Calculated properties

According to DFT (PBEsol), CaRhCoP2 (I-4m2) has a lattice parameter a of 3.894 angstrom, a lattice parameter c of 9.549 angstrom, a density of 6.053 g cm⁻³, an average nearest-neighbor distance of 2.441 angstrom, a minimum first-shell coordination distance d_min of Ca of 2.985 angstrom and a maximum first-shell bond length around calcium of 3.080 angstrom. At the PET-OMat-S (machine-learned potential) level, CoNi4Si10 (C2/m) shows a G_VRH of 45.07 GPa, a VRH Young's modulus of 122.4 GPa, a Poisson's ratio (Voigt–Reuss–Hill average) of 0.358, a longitudinal wave velocity of the polycrystalline aggregate of 6.496 km/s, a v_t (polycrystal) of 3.052 km/s and a Debye temperature Θ_D from the average sound velocity of 433.3 K. Experimentally, CuFeO2 (R-3m) has a saturation moment per atom of 1.25 μB (delafossite, rhombohedral, powder, in a saturating field, 8 K, pulsed-field magnetization). At the MS0 level, rhombohedral CuFeO2 shows a magnetization M of 1.2 μB/atom. At the N12 level, SrCaAg2AsP (P-3m1) (-1.5% (0001) biaxial strain) shows an average volume per atom of 21 Å³ per atom.